Computed values

atomic H adsorbed on Ir(111) precovered with 1.2 (MeCp) per nm², periodic surface cell of 1.61 square nanometres; optB88-vdW//rev-vdW-DF2 (remark: the same calculation in rev-vdW-DF2 missed its lab check on clean surfaces; the clean surface's cell may differ in width); coverage-induced change in adsorption energy from the clean surface (positive if weaker): 0.08 eV
atomic O adsorbed on hydroxylated α-Al2O3(0001), with 15.3 bridging OH per nm², adsorbate surface density 0.73 × 10¹⁸ m⁻²; RPA@PBEsol//r²SCAN+rVV10 (remark: not checked against measurements); adsorption energy, negative when adsorption is favourable: -0.78 eV
zirconium silicate [I4$_1$/amd], oxygen divacancy (V$_{O}$–V$_{O}$), ground-state structure at each charge state q; HSE (remark: its two charges lie on unlike sites or axes; not checked against measurements); E(4+/+) - E$_{VBM}$: 3.40 eV
the reaction Mo(NH)(CO)3* → Mo(NH)(CO)2* + CO* on Mo/N-terminated β-Mo2N(001); rev-vdW-DF2 (remark: this method puts whole depositions too far uphill); reaction energy at infinite separation of the adsorbed species: -0.14 eV
gas-phase dissociation MoOCl(OEt) → MoO(OEt) + Cl; B2GP-PLYP-D3(BJ)//ωB97X-D3(BJ) (remark: not checked against measurements); dissociation energy at 0 K: 4.37 eV
beryllium–lutetium neutral-atom pair in isolation, lowest potential curve found, separated-atom asymptote set to zero; scalar-relativistic Hartree-Fock (remark: not checked against measurements); E$_{int}$ at R = 1.6 Å: 5.388 eV; E$_{int}$ at R = 1.8 Å: 2.884 eV; E$_{int}$ at R = 2 Å: 1.259 eV; E$_{int}$ at R = 2.2 Å: 0.429 eV; E$_{int}$ at R = 2.4 Å: -0.058 eV
CH$_3$C(O)NCH/Cu(111) adsorption system; RPBE//rev-vdW-DF2 (remark: the same calculation in rev-vdW-DF2 missed its lab check); formation energy (gas-phase reference states: CH$_4$, NH$_3$, H$_2$O, H$_2$): 6.14 eV
MoCp(CO)2(NO) adsorbed on Mo(110) precovered with 9.1 NH per nm², periodic surface cell of 1.75 square nanometres; RPBE//rev-vdW-DF2 (remark: the same calculation in rev-vdW-DF2 missed its lab check on clean surfaces; an adsorbed state may be short-lived; it may split as it lands); coverage-induced change in adsorption energy from the clean surface (positive if weaker): 1.34 eV
dissociation of adsorbed BH into adsorbed B and H on Ru(10$\bar{1}$5); harmonic transition-state theory on optB88-vdW//rev-vdW-DF2 (remark: the same calculation in rev-vdW-DF2 missed its lab check on barriers); log10(k$_f$/s⁻¹) at 200 °C: 11.3; log10(k$_f$/s⁻¹) at 300 °C: 11.6; log10(k$_f$/s⁻¹) at 400 °C: 11.8; log10 of the site-normalized backward rate constant in s⁻¹ at unit coverages, 300 °C: 9.4
gas-phase reaction AsI3 + H2O → AsI2(OH) + HI; ωB97M(2)//PBE0-D3(BJ) (remark: not checked against measurements; the barrier from the reactants' complex may be much higher); one-step activation enthalpy at 298 K relative to the separated reactants: 75.2 kJ/mol
gaseous RhF5, 10 Pa in 100 Pa of N2; unimolecular rate theory on ωB97M(2)//PBE0-D3(BJ) (remark: the same calculation in ωB97M-V missed its lab check on main-group rates); upper bound on the total one-step unimolecular decomposition rate constant, as log10(k/s⁻¹), at 100 °C: -5.4; upper bound on the total one-step unimolecular decomposition rate constant, as log10(k/s⁻¹), at 200 °C: -1.6; upper bound on the total one-step unimolecular decomposition rate constant, as log10(k/s⁻¹), at 300 °C: 0.8; upper bound on the total one-step unimolecular decomposition rate constant, as log10(k/s⁻¹), at 400 °C: 2.3; T(k$_{tot}$,upper = 0.01 s⁻¹) for one-step unimolecular decomposition: 185 °C
hcp calcium, (10$\bar{1}$0) surface orientation, in-plane transport direction orthogonal to [$\bar{1}$2$\bar{1}$0], no grain boundaries, purely diffuse surface scattering; r²SCAN + a Boltzmann size-effect model; thin-film resistivity at 295 K and 5 nm thickness: 15.6 micro-ohm cm; thin-film resistivity at 295 K and 10 nm thickness: 11.7 micro-ohm cm; thin-film resistivity at 295 K and 20 nm thickness: 9.41 micro-ohm cm
Ge [Fd-3m], slip by 1/2[1-10] on (111), in the shuffle set, under 3% compressive strain along the plane's normal, counting the work against that constant stress; r²SCAN (remark: not checked against measurements); unstable stacking fault energy γ$_{usf}$ with in-plane relaxation also allowed: 1463 mJ/m²; fraction of the full slip at which the generalized stacking fault energy peaks, also relaxed laterally: 0.5
Rh on Ir's site in amorphous Ir45Ta55, mean over sites; PBEsol on r²SCAN geometries (remark: the same calculation in r2SCAN missed its lab check; a learned potential made the glass; only 2 sites gave a value; sites were chosen for an easy hop of the host's atom); excess activation energy of vacancy-mediated hopping over Ir's own (hop barrier difference less vacancy binding): -0.10 eV
Al/Ta co-doped tetragonal ZrO$_2$ (P42/nmc) with 3.12% Al and 3.12% Ta on the cation sites, fully relaxed Zr$_{30}$AlTaO$_{64}$ supercell, one special quasi-random structure; r²SCAN+rVV10 (remark: this method missed its lab check); E − E_Pca2_1: 11.9 meV per formula unit
aqueous conversion of [Ru(C4H5NO4)(H2O)3]⁺ (octahedral, doublet, ligand bound by 1 amine N and 2 carboxyl O) to [Ru(C4H6NO4)(OH)(H2O)3]⁺ (octahedral, doublet, ligand bound by 1 amine N and 1 carboxyl O, protonated at carboxyl O), balanced by liquid water; ligand, in any protonation state: L-aspartate; r²SCAN-D4/SMD//B3LYP-D4 with no outer waters (remark: not checked against measurements); ΔG°(25 °C): 24.0 kJ/mol
gas-phase oxidative addition of SiH2Cl2 to PtCl2(CO) to form PtH(SiHCl2)Cl2(CO); ωB97X-D3(BJ) (remark: a species has a lower, rearranged form); ΔS$_r$(T = 298 K, P = 1 bar): -171.8 J/(mol K); ΔZPE of reaction: 5.5 kJ/mol
a-SiO$_2$ with a surface OH coverage of 4.1 per nm², reaction O-[C4H12NSi]* + Ru(dmpd)2 → O-Ru(dmpd)* + [C4H12NSi]dmpd (Ru(dmpd)2 = bis(2,4-dimethylpentadienyl)ruthenium) at a full inhibitor layer of bis(dimethylamino)dimethylsilane (bound by SiMe2(NMe2)2 + H* → SiC4H12N* + C2H7N; 2.1 per nm²), cell footprint 1.45 nm², gas pressure set to 10 Pa; transition-state theory on r²SCAN+rVV10 (remark: not checked against measurements; a higher saddle may lie on the way; a spectator ligand has slipped on or left its metal; one patch of a glass that a learned potential made; the slab has a lower form; with estimated vibrations); log10 of the first-order pre-exponential factor for reaction of the adsorbed species in s⁻¹ at 250 °C: 13.5; log k (base 10, k in s⁻¹) for the surface reaction from the adsorbed state at 250 °C: -31.2
one iridium atom incorporated on the titanium sublattice of C54-type TiSi$_2$ at 1.8 Å below the silicon-terminated (111) face, cell edges a₀ < b₀ < c₀; r²SCAN+rVV10 on rescaled rev-vdW-DF2 geometries (remark: the same calculation in rev-vdW-DF2 missed its lab check on pure metals; the clean surface is partly reconstructed); substitution energy of Ir for Ti relative to bulk Ir and bulk Ti: 0.90 eV; energy of segregation from the corresponding site 4.7 Å deep to this site (negative if favorable): -0.12 eV
Si$_{0.5}$Ge$_{0.5}$(100)-2×1 with one H per dimer atom, post-adsorption of 4.9 HCl/nm², removal of one surface atom as SiCl3(g), in-plane supercell area: 1.23 nm2; r²SCAN+rVV10 (remark: not checked against measurements; a rebuilt layer, which a real surface needn't reach; an upper bound; one random arrangement of the alloy); energy of removal at the most favourable site found, using surface ligands where any are needed: 2.90 eV
wurtzite Al$_{0.67}$Sc$_{0.33}$N(0001) film sandwiched between two Pt(111) electrodes under short-circuit boundary conditions, 8 cation planes thick, ordered alloy with zigzag chains of the rarer cation, at +2% biaxial strain, fcc Pt strained to fit the film, abrupt single-domain model, at the interface that the polarization points away from; r²SCAN+rVV10 (remark: not checked against measurements); interfacial N–Pt contact density (N in the film, Pt in the electrode): 10.4 per nm²; smallest interatomic separation between film-side N and electrode-side Pt: 2.09 Å; interatomic distance averaged over N(film)···Pt(electrode) contacts: 2.13 Å; interfacial Sc–Pt contact density (Sc in the film, Pt in the electrode): 13.9 per nm²; smallest interatomic separation between film-side Sc and electrode-side Pt: 2.65 Å; interatomic distance averaged over Sc(film)···Pt(electrode) contacts: 3.29 Å
hydroxylated rutile SnO$_2$(110) at terminal and bridging OH coverages of 4.7 and 4.7 per nm², reaction (O)2Sn(NMe2)2* + H2O → (O)2Sn(NMe2)(OH)* + HNMe2 (co-reactant's ligand exchange; following O-H* + Sn(NMe2)4 → O-Sn(NMe2)3* + HNMe2 and then O-H* + O-Sn(NMe2)3* → (O)2Sn(NMe2)2* + HNMe2; the grafted Sn is bonded to two O of the surface), 1.29 nm² simulation cell; transition-state theory on ωB97M-V//r²SCAN+rVV10 (remark: r2SCAN+rVV10 missed its lab check on barriers; a lower path may exist; sensitive to the slab's thickness; the products lie above the transition state; the starting fragment isn't quite the equation's); log10 k (s⁻¹) for barrier crossing from the adsorbed state, 300 °C: 7.9; log10 k (s⁻¹) for barrier crossing from the adsorbed state, 400 °C: 8.7
BN [F-43m], Si on B's site, with the pure elements as reservoirs; r²SCAN with HSE06 band edges (remark: not checked against measurements); defect formation energy E^f for a mid-gap Fermi level: 2.84 eV; lowest-formation-energy charge state at midgap: 1 e
P6_3mc GaN with a substitutional O_N concentration of 6.1×10²⁰ cm⁻³ (1.39% of N sites), regularly spaced neutral dopants, constrained to the pristine r2SCAN cell, no SO coupling; TASK on r²SCAN geometries (remark: not checked against measurements); zone-folding-corrected Fermi velocity ratio v$_F$(doped)/v$_F$(undoped band): 0.98; unfolded spectral weight at the Fermi wave vector k$_F$: 93 %; contribution of oxygen orbitals to the band on the Fermi surface (FS): 2.0 %; band weight on replaced host atom (undoped, at FS): 0.9 %
dissociation of TiH$_3$Cl into TiH$_2$Cl and H in the gas phase; r²SCAN-D4//ωB97X-D3(BJ) (remark: not checked against measurements); dissociation energy at 0 K: 2.42 eV
Pb2ZrTiO6 [R3m], Ga on Zr's site, with the pure elements as reservoirs; rev-vdW-DF2 with HSE06 band edges (remark: not checked against measurements); defect formation energy E^f for a mid-gap Fermi level: 4.98 eV; lowest-formation-energy charge state at midgap: -1 e
Ru$_2$B$_3$ [P6$_3$/mmc]; rev-vdW-DF2; volume per atom: 9.4 A^3/atom [lab value: volume 9.36 Å³/atom (diffraction)]
dissociation of adsorbed H$_2$O into adsorbed OH and H on CO-precovered Rh(111) (9.9 CO per nm²), periodic surface cell of 1.01 square nanometres; r²SCAN+rVV10//rev-vdW-DF2 (remark: the same calculation in rev-vdW-DF2 missed its lab check on clean surfaces' barriers; the slab's lower magnetic state isn't used); E$_{TS}$ − E$_{IS}$, with the adsorbed reactant as initial state: 1.59 eV; reverse E$_a$ relative to isolated adsorbed products: 0.97 eV; saddle-point energy with respect to the gaseous reactant: 0.57 eV; transition-state destabilization relative to the clean surface, both energies referenced to the gas (positive = less stable): 0.24 eV
F-loss channel forming HfF$_3$(NH$_3$)⁻ in DEA to gaseous HfF$_4$(NH$_3$); B2GP-PLYP-D3(BJ)//ωB97X-D3(BJ) (remark: not checked against measurements); thermochemical threshold at 0 K: 6.32 eV
surface step WOCl$_4$* + SiH$_3$* → WOCl$_3$* + SiH$_3$Cl* on the silicon-terminated (112) face of tetragonal WSi$_2$; harmonic transition-state theory on RPBE//rev-vdW-DF2 (remark: further bonds break past the saddle); 200 °C forward rate constant per site at unit coverages, log10(k/s⁻¹): -2.6; 300 °C forward rate constant per site at unit coverages, log10(k/s⁻¹): -0.2; 400 °C forward rate constant per site at unit coverages, log10(k/s⁻¹): 1.6
amorphous Si$_2$N$_2$O surface terminated with 1.7 NH$_2$, 3.4 OH and 3.4 NH groups per nm², reaction O-H* + RuO4 → O-RuO3(OH)*, 1.18 nm² periodic slab model; rev-vdW-DF2//r²SCAN+rVV10 (remark: r2SCAN+rVV10 missed its lab check on barriers; its edge-sharing tetrahedra may be unusually reactive; one patch of a glass that a learned potential made; the slab has a lower form); E$_{TS}$ − E(separated reactants): 0.60 eV
gallium oxide [C2/m], monoclinic β-gallia structure with a > c > b and β = 104°, sheared along [010] on (001), all other stresses zero; GGA-PBEsol (remark: not checked against measurements); critical engineering shear strain at the stress peak: 10.5 %